Simulation summary

We ran vdW-DF-cx on Ba2CoMoO6 (space group Fm-3m) and found that its average DOS within approximately ±0.4 eV of the Fermi level is 0.339 states/eV per atom, its spin polarisation of the electronic states near the Fermi level is -86.68 % and its maximum local spin moment is 2.553 Bohr magnetons. As measured, it has an ordered moment of 2 μB (for Co, 4 K, neutron diffraction).

When tetragonal WNb (space group P4/nmm) is calculated with vdW-DF3-opt2, the average DOS within approximately ±0.4 eV of the Fermi level is 0.659 states/eV per atom.

When Ag substituting for Al (Ag_Al) (site 2 of 3) in orthorhombic Al₆Mn (1 in 24) is calculated with v2-sregTM, the average DOS within approximately ±0.4 eV of the Fermi level is 0.397 states/eV per atom.

When orthorhombic GaCd₇Mg (space group Fmm2) is calculated with WC, the average DOS within approximately ±0.4 eV of the Fermi level is 0.344 states/eV per atom.

We ran DFT-HSE06 on neutral Si on the Cu site (Si_Cu) in hexagonal CuErSi (space group P6₃/mmc) (24-atom cell) (remark: doubtful: the cells may be in different spin or electronic states, so their differences needn't come from the stated change) and found that its average DOS within approximately ±0.4 eV of the Fermi level is 0.328 states/eV per atom, its spin polarisation of the electronic states near the Fermi level is 7.59 %, its net spin magnetization integrated over the cell is 24.45 Bohr magnetons and its maximum local spin moment is 3.036 Bohr magnetons.

We ran DFT-r2SCAN on a two-dimensional crystal of V₃GaIn₂C₃Ge₃ and found that its average DOS within approximately ±0.4 eV of the Fermi level is 0.484 states/eV per atom.

When monoclinic Cu₅Se₂O (space group P2₁/m) is calculated with DFT-PBEsol, the average DOS within approximately ±0.4 eV of the Fermi level is 0.381 states/eV per atom.

We ran OFR2 on In substituting for W (In_W) in hexagonal WC (space group P6̄m2) (1 in 18) and found that its average DOS within approximately ±0.4 eV of the Fermi level is 0.231 states/eV per atom.

When trigonal Al₃CuLa₃Si₂ (space group P31m) is calculated with DFT-PBEsol, the average DOS within approximately ±0.4 eV of the Fermi level is 0.478 states/eV per atom.

When P substituting for N (P_N) in orthorhombic V₃AsN (space group Cmcm) (1 in 6) is calculated with DFT-r2SCAN, the average DOS within approximately ±0.4 eV of the Fermi level is 0.831 states/eV per atom.

We ran r²SCAN+SOC on orthorhombic Al₈Rh₂Ti (space group Immm) and found that its average DOS within approximately ±0.4 eV of the Fermi level is 0.328 states/eV per atom.

We ran DFT-r2SCAN on a neutral Pt vacancy in Ca2Pt3Zn (space group R-3m) (24-atom cell) and found that its average DOS within approximately ±0.4 eV of the Fermi level is 0.360 states/eV per atom.